Simulation summary

| Formula | Space group | Case | experimental value | Theory | Remark | Result |
|---|---|---|---|---|---|---|
| Y4AsN3 | Pm-3m | - | - | PET-OMat-S (machine-learned potential) | doubtful: the cell and its end members may not have kept one structure | mixing enthalpy with respect to Fm-3m YN and Fm-3m YAs 397.8 meV per atom |
| Y2ZnSnN4 | Pm | - | - | DFT (r2SCAN) | - | mean atomic volume 15.8 Å3/atom |
| Ta2Cr3Mn | R-3m | - | - | DFT (PBEsol) | without LO-TO splitting | highest phonon wavenumber at q = 0 (without LO–TO splitting) 404 cm^-1 |
| CaAuAlSi2 | I-4m2 | - | - | LAK | - | ΔH_f -0.29 eV per atom |
| NiAs-type MgTe | P63/mmc | +0.5% biaxial strain in the (0001) plane | unstrained MgTe (F-43m): band gap = 3.5 eV (quoted in the Experimental column of Table 1) | DFT (PBEsol) | - | computed E_g^dir 1.837 eV |
| SrNiAuZn2 | Cmcm | - | - | MACE-MPA-0 (machine-learned potential) | without LO-TO splitting | highest phonon wavenumber at q = 0 (without LO–TO splitting) 190 cm^-1 |
| SnGeSi | C2/m | -2.4% biaxial strain in the (100) plane | - | DFT (r2SCAN) | - | mean atomic volume 24.6 Å3/atom |
| MoMgZn2 | P4/mmm | - | - | DFT (PBEsol) | - | electronic density of states near the Fermi level (within about 0.2 eV) 0.481 states/eV per atom; average electron speed at the Fermi level 5.686 10⁵ m/s; G_H 30.10 GPa; Young's modulus E in the Hill approximation 82.64 GPa; single-crystal elastic constant C11 221.2 GPa; single-crystal elastic constant C12 46.78 GPa |